At the LDA level, hafnium germanate in I41/amd, no. 141 (remark: doubtful: it includes the strain energy of another functional's geometry) shows an E_f of -2.96 eV atom⁻¹.

According to r²SCAN, C2 W3 in R-3c, no. 167 has an E_f of 0.05 eV atom⁻¹.

According to HSE, Hf1 Li3 Se6 Zr2 in P-31m, no. 162 has an E_f of -1.49 eV atom⁻¹.

At the GGA-PBEsol level, Mg2 S5 Te2 Zn5 in R3m, no. 160 shows an E_f of -0.82 eV atom⁻¹.

At the rVV10 level, Pd1 S3 Sn1 in C2/m, no. 12 shows an E_f of -0.43 eV atom⁻¹.

At the r2SCAN+rVV10+SOC level, As1 Br6 Li2 Tl1 in R-3, no. 148 shows an E_f of -1.21 eV atom⁻¹.

At the GGA-PBEsol level, Cd2 Hg1 Mg2 Te5 in Imm2, no. 44 shows an E_f of -0.50 eV atom⁻¹.

At the TPSS level, As1 Ba4 I1 Te2 in I4/mmm, no. 139 (remark: doubtful: it includes the strain energy of another functional's geometry) shows an E_f of -1.73 eV atom⁻¹.

According to GGA-PBEsol, Al1 Zn2 Zr1 in P4/mmm, no. 123 has an E_f of -0.19 eV atom⁻¹.

According to GGA-PBEsol, La3 P2 Te1 in Immm, no. 71 has an E_f of -1.61 eV atom⁻¹.

According to SevenNet-l3i5 (machine-learned potential), Al1 In1 Ti3 Zn1 in I4/mmm, no. 139 has an E_f of -0.29 eV atom⁻¹.

At the GGA-PBEsol level, Al1 In3 N3 Sb1 in Cm, no. 8 shows an E_f of -0.02 eV atom⁻¹.

According to GGA-PBEsol, InAlPAs in Cm has an E_f of -0.34 eV atom⁻¹.

At the HSE level, Be1 Mg4 Se3 Te2 in Imm2, no. 44 (remark: doubtful: it includes the strain energy of another functional's geometry) shows an E_f of -1.10 eV atom⁻¹.

At the PET-MAD-S 1.6 (machine-learned potential) level, Ca3 Hf2 N6 Zr1 in C2/m, no. 12 shows an E_f of -1.83 eV atom⁻¹.

According to optB88-vdW, Au1 In1 Sn2 in I-4m2, no. 119 has an E_f of 0.01 eV atom⁻¹.

At the LDA level, Na2LiInCl6 in R3 shows an E_f of -1.83 eV atom⁻¹.

At the GGA-PBEsol level, P1 Sb3 Sn2 Zn2 in C2, no. 5 shows an E_f of -0.04 eV atom⁻¹.

According to r2SCAN-L, Ir1 Ru1 Si2 Zr1 in I-4m2, no. 119 has an E_f of -0.82 eV atom⁻¹.

According to OFR2, dolomite-type SrMgC2O6 has an E_f of -2.18 eV atom⁻¹.

According to HSE, WSiC2 in Pmc21 (remark: doubtful: it includes the strain energy of another functional's geometry) has an E_f of 0.39 eV atom⁻¹.

According to vdW-DF2, La3 Ni1 O1 in Pm-3m, no. 221 has an E_f of -1.16 eV atom⁻¹.

According to GGA-PBEsol, S1 Sc2 Se1 in R3m, no. 160 has an E_f of -1.77 eV atom⁻¹.

At the GGA-PBEsol level, Mn3Co in Pmmm (remark: doubtful) shows an E_f of -0.01 eV atom⁻¹.

At the r²SCAN level, C8 La1 in P6/mmm, no. 191 shows an E_f of -0.18 eV atom⁻¹.

According to vdW-DF2, Hf3 In2 Ru1 in P4/mmm, no. 123 has an E_f of -0.17 eV atom⁻¹.

As measured, Cu2GeSe3 (Imm2) has a formation enthalpy of -173.9 kJ/mol, or -0.3004 eV/atom (298 K, EMF). At the rev-vdW-DF2 level, orthorhombic copper germanium selenide shows an E_f of -0.21 eV atom⁻¹.

At the optB88-vdW level, Cd3 Se5 Sn3 Te1 in P3m1, no. 156 (remark: doubtful: it includes the strain energy of another functional's geometry) shows an E_f of -0.36 eV atom⁻¹.

At the LDA level, C1 Cs1 F1 O3 Pb1 in P-6m2, no. 187 (remark: doubtful: it includes the strain energy of another functional's geometry) shows an E_f of -2.06 eV atom⁻¹.

At the r²SCAN level, As1 Ba1 O6 Sb1 in P312, no. 149 shows an E_f of -1.98 eV atom⁻¹.

When Ge1 Ir1 (Pnma) is measured, the formation enthalpy is -66.2 kJ/mol (by direct synthesis calorimetry). According to MACE-MPA-0 (machine-learned potential), Ge1 Ir1 in P213, no. 198 has an E_f of -0.16 eV atom⁻¹.

At the MACE-MPA-0 (machine-learned potential) level, Ag1 Co2 Ru1 in P3m1, no. 156 shows an E_f of 0.31 eV atom⁻¹.